NiPd4In (Cmmm) (at 3 GPa) was studied in HISS (remark: doubtful: it relaxed to a cell whose proportions differ from the given one's by over 8%), where its net spin moment equals 0.2 Bohr magnetons per atom. Within PBEsol, Sr2UCu2S5 (C2/m) (+4.5% shear strain between [001] and [010]) is found to have a net spin moment of 0.2 Bohr magnetons per atom. CrTe2 (C2/m) (spins up-up-down) was studied in HSE06, where its net spin moment equals 0.3 Bohr magnetons per atom. As measured, CrTe2 (P-3m1) has a saturation moment per atom of 0.7 μB (magnetisation). Within r2SCAN, Ni4Cu3 (I4/mmm) (-0.75% biaxial strain in the (001) plane) is found to have a net spin moment of 0.3 Bohr magnetons per atom. Ba2FePbO6 (Fm-3m) was studied in LDA+SOC (remark: not the ground state), where its net spin moment equals 0.3 Bohr magnetons per atom. Within PBEsol, WNi7 (Fm-3m) (+1.6% uniaxial strain along [111]) (remark: doubtful) is found to have a net spin moment of 0.0 Bohr magnetons per atom. WFe2Ni (P4/mmm) (+1.6% biaxial strain in the (001) plane) was studied in PBEsol, where its net spin moment equals 0.4 Bohr magnetons per atom. β-MnO2 (P42/mnm) (+1.5% biaxial strain in the (001) plane, other dimensions held) was studied in HSE06, where its net spin moment equals 0.0 Bohr magnetons per atom.